{"compound": "orthorhombic Co2PbCO", "space_group": "Fmmm, orthorhombic", "method": "PET-OMat-S (machine-learned potential)", "remark": "doubtful: it relaxed to a cell whose proportions differ from the given one's by over 8%", "softest optical mode frequency at q = 0 (negative if unstable) [1/cm]": -79.23}
{"compound": "Ba2ZrPbO6", "space_group": "Fm-3m", "method": "optB88-vdW", "average electron effective mass [m0]": 0.35}
{"compound": "Ag4CuInSn2", "space_group": "Pm", "system": "-2% biaxial strain in the (010) plane", "method": "r2SCAN", "maximum first-shell Cu–neighbour separation r_max [Å]": 3.380, "lattice strain perpendicular to the (010) planes [%]": 2.390}
{"compound": "orthorhombic Al4NAs2Sb", "space_group": "Pmm2, orthorhombic", "method": "PBEsol", "ΔE_f [eV/atom]": -0.32}
{"compound": "trigonal AsAl3B2N6", "space_group": "P3m1, trigonal", "method": "rev-vdW-DF2", "ΔE_f [eV/atom]": -0.75}
{"compound": "NaPdPSe4", "space_group": "I4/mcm", "method": "PET-OMAD-S (machine-learned potential)", "K_0 [GPa]": 19}
{"compound": "HfMoNbSe6", "space_group": "P3m1", "method": "rev-vdW-DF2", "average DOS within approximately ±0.2 eV of the Fermi level [states/eV per atom]": 0.452}
{"compound": "trigonal Al2Ga4N5P", "space_group": "P3m1, trigonal", "method": "PET-OMAD-S (machine-learned potential)", "softest optical mode frequency at q = 0 (negative if unstable) [1/cm]": 62.98}
{"compound": "monoclinic InCu2ScO4", "space_group": "C2/m, monoclinic", "method": "PBEsol", "remark": "doubtful", "reciprocal of the direction-averaged inverse hole effective mass [m0]": 3.615}
{"compound": "rhombohedral MoNb2TaC3", "space_group": "R3m, rhombohedral", "method": "MACE-MPA-0 (machine-learned potential)", "elastic stiffness constant C44 [GPa]": 49.88}
{"compound": "ordered In0.5Ga0.5Te", "system": "2D form", "method": "PBE+D3(BJ)", "remark": "doubtful", "electron affinity (EA) [eV]": 3.84}
{"compound": "rhombohedral PbNb2O6 (lead metaniobate)", "space_group": "R3, rhombohedral", "method": "PBE", "average volume per atom [Å³/atom]": 14.3, "experimental value": "PbNb2O6 (R3m): volume = 13.62 Å³/atom (diffraction)"}